[DFT-PBE] LiCuBr₂, two-dimensional (2D) nanosheet, in-plane uniaxial ε = +1%, ⊥ shortest lattice translation: mean NN distance = 2.522 Å, height difference Δz between the highest and lowest atoms = 2.775 Å, minimum first-shell coordination distance d_min of Cu = 2.522 Å, first-shell Cu bond distance (max.) = 2.526 Å, resulting in-plane strain in the transverse direction = -0.039 %
[GW (G₀W₀@PBE)] zinc-blende CdSe, at p = 6 GPa: computed bandgap energy = 1.51 eV [lab value: CdSe (sphalerite, F-43m) at ambient pressure: band gap 1.7 eV (300 K, direct)]
[DFT-PBE] matlockite-type SrFCl: volumetric mass density = 3.844 g cm⁻³, mean NN distance = 2.722 Å, cell length a = 4.171 Å, c-axis lattice parameter = 7.056 Å, ⟨d⟩ from the Sr site to its 4 NNs = 2.521 Å [lab value: a = 4.129 Å (PbFCl type)]
[DFT-r2SCAN] Ta2NbCN2 (space group Pm): heat of formation = -1.03 eV atom⁻¹
[DFT-PBEsol] ReNiP (space group F-43m) (remark: doubtful: differences from other cells or methods may come from unequal k-meshes, smearings or other settings): wavenumber of the lowest-lying optical phonon at the Brillouin zone centre (negative if imaginary) = 129.8 1/cm
[DFT (LDA)] trigonal Mg₂ZnO₃ (space group P3̄m1, no. 164), (0001) biaxial strain, ε∥ = +2.4%, ε⊥ = 0: strain energy = 13.86 meV per atom, ⟨σ∥⟩ (tension positive) = 9.397 GPa
[revTPSS] cubic Li₂BiNbO₆ (space group Fm3̄m, no. 225): electron effective mass m* = 0.26 mₑ
[PBE+D3(BJ)] Cu2GaAlTe4 (space group I-4), -1.2% uniaxial strain along [100]: electron effective mass m* = 0.05 mₑ
[DFT-PBE] ZnO (space group F-43m) (remark: without LO-TO splitting): maximum zone-center phonon frequency (no LO-TO splitting) = 361 1/cm [lab value: ZnO (P63mc): highest zone-centre phonon 551.7 cm⁻¹ (single crystal, 10 K, inelastic neutron scattering)]
[DFT-r2SCAN] NiCu2 (space group Fm-3m), on the lattice of NiPt2: maximum site-projected spin moment = 0.000 μ_B
[DFT-PBE] hexagonal HfTa₅N₆ (space group P6̄m2, no. 187): density of states within about 0.4 eV of the Fermi energy = 0.211 states/eV per atom
[MACE-MPA-0 (machine-learned potential)] orthorhombic AgAu₂Sn (space group Pmm2, no. 25) (remark: without LO-TO splitting): maximum zone-center phonon frequency (no LO-TO splitting) = 122 1/cm
[DFT-PBEsol] cubic CoFe (space group Pm3̄m, no. 221): volumetric mass density = 8.709 g cm⁻³, mean NN distance = 2.422 Å, cell length a = 2.797 Å, ⟨d⟩ from the Co site to its 12 NNs = 2.547 Å [lab value: density 8.2 g/cm³ (wairauite), a = 2.85 Å (B2, 298 K)]
[r2SCAN+D3(BJ)] tetragonal CuAlO₂ (space group P4/mmm, no. 123): density of states within about 0.2 eV of the Fermi energy = 0.188 states/eV per atom, mean Fermi speed = 1.787 10⁵ m/s
[WC] cubic LiCaTiH₆ (space group F4̄3m, no. 216), lattice parameters set to LiSrTiH₆ values: maximum site-projected spin moment = 0.506 μ_B
[DFT-PBEsol] trigonal In₃PSb₂ (space group P3m1, no. 156): volumetric mass density = 5.449 g cm⁻³, mean NN distance = 2.682 Å, cell length a = 4.459 Å, c-axis lattice parameter = 10.96 Å, ⟨d⟩ from the P site to its 4 NNs = 2.638 Å
[DFT-PBE] orthorhombic HfTi₂N₃ (space group Immm, no. 71), +1.2% [100] uniaxial strain: cell length a = 3.125 Å, unit-cell parameter b = 4.351 Å, c-axis lattice parameter = 9.224 Å, volumetric mass density = 8.374 g cm⁻³, mean NN distance = 2.155 Å, minimum first-shell coordination distance d_min of Ti = 2.144 Å
[GW (G₀W₀@PBE)] orthorhombic GaAl₂N₃ (space group Immm, no. 71), +1.6% [100] uniaxial strain: computed bandgap energy = 4.08 eV [lab value: GaAl2N3 (alloy, P63mc): band gap 4.87 eV (film, optical transmittance and reflectance)]
[PBE+D3(BJ)] GaS (space group P-6m2), +1.5% biaxial strain in the (0001) plane: wavenumber of the lowest-lying optical phonon at the Brillouin zone centre (negative if imaginary) = 25.86 1/cm
[DFT-r2SCAN] monoclinic SnSi₃O₈ (space group C2/m, no. 12), ordered variant in C2/m: heat of formation = -2.55 eV atom⁻¹
[DFT-PBE] tetragonal HfW (space group P4/mmm, no. 123), lattice parameters set to TiW values: computed bandgap energy = 0.00 eV
[PBE0@PBE] BeTe (space group F-43m): computed bandgap energy = 3.34 eV [lab value: band gap 2.8 eV (zinc blende, 300 K, indirect, optical reflection)]
[DFT (LDA)] calcite-type FeBO3 (space group R-3c), +0.8% uniaxial strain along [0001] (remark: not the ground state): total magnetic moment per atom = 0.98 μB/atom
[PET-MAD-S 1.6 (machine-learned potential)] tetragonal AsGa₂Al₅N₈ (space group P4̄2m, no. 111): heat of formation = -0.99 eV atom⁻¹
[DFT-r2SCAN] monoclinic Pb₈S₃Se₅ (space group P2/m, no. 10): heat of formation = -0.67 eV atom⁻¹
[SevenNet-l3i5 (machine-learned potential)] tetragonal SrZrPd₄Si₄ (space group P4mm, no. 99): heat of formation = -0.71 eV atom⁻¹
[rigid-ion Morse (force field)] orthorhombic GeSi₂O₆ (space group C222, no. 21), biaxial ε∥ = +1.2%, (100) plane: strain energy = 2.576 meV per atom, ⟨σ∥⟩ (tension positive) = 2.316 GPa
[GW (G₀W₀@PBE)] zinc-blende GaN (space group F4̄3m, no. 216), +1.5% [001] uniaxial strain: computed minimum direct band gap = 2.340 eV [lab value: unstrained GaN (zincblende, F-43m): band gap 3.3 eV (0 K)]
[DFT-PBE] Al2TaNbO8 (space group Cm), +2.4% biaxial strain in the (010) plane: volume = 12.5 Å³/atom
[DFT-PBE] hexagonal In₂GaAlO₆ (space group P6̄m2, no. 187), -0.8% [0001] uniaxial strain (remark: without LO-TO splitting): maximum zone-center phonon frequency (no LO-TO splitting) = 708 1/cm
[PET-OMAD-S (machine-learned potential)] tetragonal ZrGeO₄ (space group I4̄m2, no. 119): volume = 12.4 Å³/atom [lab value: ZrGeO4 (I41/a): volume 10.41 Å³/atom (diffraction)]
[DFT (LDA)] trigonal ZrS₂ (space group P3̄m1, no. 164), (0001) biaxial strain, ε∥ = -1.5%, ε⊥ = 0: electron effective mass m* = 0.45 mₑ